We ran HSE06 hybrid DFT on Sc2GaF9 (P-3m1) (-2.4% uniaxial strain along [0001]) and found that its cell parameter a is 5.644 angstrom, its cell parameter along the c axis is 6.694 angstrom, its ρ is 2.974 g cm⁻³, its mean nearest-neighbour (NN) spacing is 1.941 angstrom, its shortest Sc–neighbor distance in the first coordination shell is 2.008 angstrom and its first-shell Sc bond distance (max.) is 2.023 angstrom.
We ran r2SCAN meta-GGA on W₆PtRh (No. 123) (ε_[001] = +1%, uniaxial) and found that its cell parameter a is 3.946 angstrom, its cell parameter along the c axis is 8.001 angstrom, its ρ is 18.68 g cm⁻³, its mean nearest-neighbour (NN) spacing is 2.790 angstrom, its shortest W–neighbor distance in the first coordination shell is 2.790 angstrom and its first-shell W bond distance (max.) is 2.818 angstrom.
We ran r2SCAN meta-GGA on ordered Cd₀.₅Zn₀.₅Te (No. 33) (ε_[001] = -3.6%, uniaxial) and found that its cell parameter a is 7.796 angstrom, its b is 9.043 angstrom, its cell parameter along the c axis is 7.080 angstrom, its ρ is 5.763 g cm⁻³, its mean nearest-neighbour (NN) spacing is 2.673 angstrom and its shortest Cd–neighbor distance in the first coordination shell is 2.810 angstrom.
We ran DFT (PBEsol) on Hf2ZrTiO8 (P-42m) (-1% biaxial strain in the (001) plane) and found that its cell parameter a is 4.976 angstrom, its cell parameter along the c axis is 5.073 angstrom, its ρ is 8.251 g cm⁻³, its mean nearest-neighbour (NN) spacing is 1.980 angstrom, its shortest Zr–neighbor distance in the first coordination shell is 2.112 angstrom and its first-shell Zr bond distance (max.) is 2.267 angstrom.
When Sr₃Zn₄Si₂ (No. 12) (at 1.5 GPa) is calculated with r2SCAN meta-GGA, the cell parameter a is 11.55 angstrom, the b is 4.289 angstrom, the cell parameter along the c axis is 8.705 angstrom, the ρ is 4.566 g cm⁻³, the mean nearest-neighbour (NN) spacing is 2.732 angstrom and the shortest Si–neighbor distance in the first coordination shell is 2.452 angstrom.
When Fe₄PtNi (No. 65) (under biaxial strain of -0.8% in the (001) plane) is calculated with DFT (PBEsol), the cell parameter a is 3.523 angstrom, the b is 11.14 angstrom, the cell parameter along the c axis is 3.613 angstrom, the ρ is 11.17 g cm⁻³, the mean nearest-neighbour (NN) spacing is 2.523 angstrom and the shortest Ni–neighbor distance in the first coordination shell is 2.523 angstrom.
We ran r2SCAN meta-GGA on Ta₆FeAlGa (No. 174) (ε_[0001] = +0.5%, uniaxial) and found that its cell parameter a is 7.240 angstrom, its cell parameter along the c axis is 3.285 angstrom, its ρ is 13.79 g cm⁻³, its mean nearest-neighbour (NN) spacing is 2.613 angstrom, its shortest Fe–neighbor distance in the first coordination shell is 2.458 angstrom and its first-shell Fe bond distance (max.) is 2.458 angstrom.
When C₁₈H₈N₄S₂ (No. 12) (at 1 GPa) is calculated with r2SCAN+D3(BJ), the cell parameter a is 9.219 angstrom, the b is 17.02 angstrom, the cell parameter along the c axis is 4.049 angstrom, the ρ is 1.800 g cm⁻³, the mean nearest-neighbour (NN) spacing is 1.243 angstrom and the mean distance between the S site and its first-shell neighbors is 1.662 angstrom.
We ran r2SCAN meta-GGA on Ti₅Co₆Ni (No. 71) (at 3 GPa) and found that its cell parameter a is 3.973 angstrom, its b is 6.185 angstrom, its cell parameter along the c axis is 11.84 angstrom, its ρ is 7.435 g cm⁻³, its mean nearest-neighbour (NN) spacing is 2.441 angstrom and its shortest Ni–neighbor distance in the first coordination shell is 2.586 angstrom.
When Y₄PtAl₃ (No. 25) (under biaxial strain of -3% in the (010) plane) is calculated with r2SCAN meta-GGA, the cell parameter a is 3.773 angstrom, the b is 4.512 angstrom, the cell parameter along the c axis is 10.95 angstrom, the ρ is 5.625 g cm⁻³, the mean nearest-neighbour (NN) spacing is 2.848 angstrom and the shortest Al–neighbor distance in the first coordination shell is 2.722 angstrom.
We ran r2SCAN meta-GGA on Ba2AuAg3Sn4 (P-4m2) and found that its cell parameter a is 4.833 angstrom, its cell parameter along the c axis is 11.43 angstrom, its ρ is 7.896 g cm⁻³ and its mean nearest-neighbour (NN) spacing is 2.976 angstrom.
We ran r2SCAN+D3(BJ) on TiPtTe4 (P2/m) (at 6 GPa) and found that its cell parameter a is 5.654 angstrom, its b is 3.856 angstrom, its cell parameter along the c axis is 6.603 angstrom, its ρ is 8.690 g cm⁻³, its mean nearest-neighbour (NN) spacing is 2.688 angstrom and its shortest Ti–neighbor distance in the first coordination shell is 2.697 angstrom.
We ran r2SCAN meta-GGA on Pb₃S₂Te (No. 71) and found that its cell parameter a is 4.342 angstrom, its b is 6.222 angstrom, its cell parameter along the c axis is 13.06 angstrom, its ρ is 7.653 g cm⁻³ and its mean nearest-neighbour (NN) spacing is 3.000 angstrom.
Experimentally, Se (metallic, P3121) at ambient pressure has a density of 4.79 g/cm³ (298 K). We ran r2SCAN+D3(BJ) on Se (No. 67) (at 3 GPa) and found that its cell parameter a is 4.083 angstrom, its b is 9.809 angstrom, its cell parameter along the c axis is 5.144 angstrom, its ρ is 5.092 g cm⁻³, its mean nearest-neighbour (NN) spacing is 2.151 angstrom and its shortest Se–neighbor distance in the first coordination shell is 2.151 angstrom.
When ordered Si₁.₅Sn₀.₅C (No. 156) is calculated with r2SCAN meta-GGA, the cell parameter a is 3.474 angstrom, the cell parameter along the c axis is 17.52 angstrom, the ρ is 4.116 g cm⁻³, the mean nearest-neighbour (NN) spacing is 2.020 angstrom, the shortest Sn–neighbor distance in the first coordination shell is 2.154 angstrom and the first-shell Sn bond distance (max.) is 2.211 angstrom.
We ran HSE06 hybrid DFT on K5PdAgO2 (P4/mmm) (+1% uniaxial strain along [001]) and found that its cell parameter a is 5.342 angstrom, its cell parameter along the c axis is 9.387 angstrom, its ρ is 2.739 g cm⁻³, its mean nearest-neighbour (NN) spacing is 2.590 angstrom, its shortest O–neighbor distance in the first coordination shell is 2.071 angstrom and its first-shell O bond distance (max.) is 2.071 angstrom.
When Cs₂CrClBr₅ (No. 107) (under biaxial strain of -2.4% in the (001) plane) is calculated with r2SCAN meta-GGA, the cell parameter a is 7.053 angstrom, the cell parameter along the c axis is 11.74 angstrom, the ρ is 4.280 g cm⁻³, the mean nearest-neighbour (NN) spacing is 2.698 angstrom, the shortest Cr–neighbor distance in the first coordination shell is 2.345 angstrom and the first-shell Cr bond distance (max.) is 2.524 angstrom.
When Si₂C₃ (No. 12) (ε_[100] = +1%, uniaxial) is calculated with r2SCAN meta-GGA, the cell parameter a is 15.85 angstrom, the b is 3.015 angstrom, the cell parameter along the c axis is 4.370 angstrom, the ρ is 3.053 g cm⁻³, the mean nearest-neighbour (NN) spacing is 1.729 angstrom and the shortest C–neighbor distance in the first coordination shell is 1.605 angstrom.
We ran r2SCAN meta-GGA on Pd₄CuNiIn₆ (No. 139) and found that its cell parameter a is 4.594 angstrom, its cell parameter along the c axis is 19.23 angstrom, its ρ is 10.12 g cm⁻³ and its mean nearest-neighbour (NN) spacing is 2.785 angstrom.
We ran HSE06 hybrid DFT on CaMgTi₄O₁₀ (No. 38) (ε_[001] = -1%, uniaxial) and found that its cell parameter a is 11.45 angstrom, its b is 3.729 angstrom, its cell parameter along the c axis is 10.37 angstrom, its ρ is 3.121 g cm⁻³, its mean nearest-neighbour (NN) spacing is 1.831 angstrom and its shortest O–neighbor distance in the first coordination shell is 1.650 angstrom.
When Cu₂NiSn (No. 123) (ε_[110] = -4.5%, uniaxial) is calculated with r2SCAN meta-GGA, the cell parameter a is 3.629 angstrom, the cell parameter along the c axis is 4.012 angstrom, the ρ is 9.583 g cm⁻³, the mean nearest-neighbour (NN) spacing is 2.500 angstrom, the shortest Ni–neighbor distance in the first coordination shell is 2.500 angstrom and the first-shell Ni bond distance (max.) is 2.705 angstrom.
In experiments on CaV2O6 (C2/m), a = 10.063, b = 3.674, c = 7.04 Å (powder, synchrotron X-ray diffraction, on the paper's own axes). We ran r2SCAN meta-GGA on CaV₂O₆ (No. 12) (under biaxial strain of +1.2% in the (001) plane) and found that its cell parameter a is 10.24 angstrom, its b is 3.686 angstrom, its cell parameter along the c axis is 7.079 angstrom, its ρ is 3.046 g cm⁻³, its mean nearest-neighbour (NN) spacing is 1.784 angstrom and its shortest V–neighbor distance in the first coordination shell is 1.632 angstrom.
We ran r2SCAN meta-GGA on YAu₂GaAl (No. 129) and found that its cell parameter a is 4.277 angstrom, its cell parameter along the c axis is 10.65 angstrom, its ρ is 9.876 g cm⁻³ and its mean nearest-neighbour (NN) spacing is 2.664 angstrom.
When ordered Mg₀.₂₅Cd₀.₇₅Te (No. 115) is calculated with HSE06 hybrid DFT, the cell parameter a is 4.628 angstrom, the cell parameter along the c axis is 13.06 angstrom, the ρ is 5.176 g cm⁻³ and the mean nearest-neighbour (NN) spacing is 2.826 angstrom.